{"formula": "BAl3As4", "sg": "Amm2", "xc": "PBEsol", "V/N [Å³/atom]": 20.5}
{"formula": "ordered PtGe0.5Si0.5", "sg": "P21", "xc": "r²SCAN", "remark": "doubtful: it includes the strain energy of another functional's geometry", "ΔEf [eV atom⁻¹]": -0.39}
{"formula": "CdIn4As4Se", "sg": "R3m", "xc": "r²SCAN", "V/N [Å³/atom]": 28.6}
{"formula": "copper silicide (CuSi4)", "sg": "Ccce", "xc": "PBEsol", "V/N [Å³/atom]": 14.3}
{"formula": "ordered Mg0.5Cd0.5S0.5Se0.5", "sg": "P3m1", "case": "ε = +3.6% along [11-20], all other strain components zero", "xc": "GLLB-SC", "CBM effective mass [m_0]": 0.21}
{"formula": "ScGe2SbSe5", "sg": "P3m1", "xc": "r²SCAN", "remark": "doubtful: it includes the strain energy of another functional's geometry", "ΔEf [eV atom⁻¹]": -0.67}
{"formula": "ordered Mo0.5W0.5O3", "sg": "P4mm", "case": "ε = -3.6% along [110], all other strain components zero", "xc": "PBEsol", "remark": "doubtful: the cells may differ in a second way, such as a distortion that only some of them made, so their differences needn't come from the stated change", "calculated lowest direct bandgap [eV]": 0.376}
{"formula": "Ti7C3N4", "sg": "I4mm", "case": "pressure: 4.5 GPa", "xc": "PBE", "electronic DOS in a window of about ±0.4 eV centered on the Fermi energy [states/eV per atom]": 0.308}
{"formula": "Ru5GeSi2", "sg": "P2/m", "case": "(100) in-plane biaxial strain of -1%", "xc": "MACE-MPA-0 (machine-learned potential)", "strain energy Es [meV per atom]": 3.207, "average in-plane stress (tensile positive) [GPa]": -3.863}
{"formula": "ordered Hf0.5Zr0.5O2", "sg": "P21/m", "case": "(010) in-plane biaxial strain of +2.4%", "xc": "PBE", "strain energy Es [meV per atom]": 8.901, "average in-plane stress (tensile positive) [GPa]": 4.973}
{"formula": "W3GeSi5", "sg": "Cm", "case": "uniaxial [010] strain of -1.5%", "xc": "r²SCAN", "V/N [Å³/atom]": 13.6}
{"formula": "Ni6As2P", "sg": "P-6", "case": "(0001) in-plane biaxial strain of +0.75%", "xc": "SevenNet-l3i5 (machine-learned potential)", "V/N [Å³/atom]": 12.1}
{"formula": "BaNi2P2O8", "sg": "R-3", "case": "(10-10) in-plane biaxial strain of +1%", "xc": "vdW-DF-cx", "largest local spin magnetic moment μ_spin [μB]": 1.547, "measured": "unstrained BaNi2P2O8 (R-3): ordered moment 2 μB (for Ni, 4.2 K, neutron diffraction)"}
{"formula": "barium strontium zirconium oxide (Ba2SrZr3O9)", "sg": "P4/mmm", "xc": "SCAN", "calculated lowest direct bandgap [eV]": 3.985}
{"formula": "Ga4N", "sg": "P-43m", "case": "on the lattice of Fe4N", "xc": "LDA", "electronic DOS in a window of about ±0.2 eV centered on the Fermi energy [states/eV per atom]": 0.456}
{"formula": "Ti-Cu-Ni compound Ti4Cu5Ni", "sg": "P4/mmm", "xc": "LDA", "remark": "doubtful", "electronic DOS in a window of about ±0.2 eV centered on the Fermi energy [states/eV per atom]": 1.522, "largest local spin magnetic moment μ_spin [μB]": 0.013}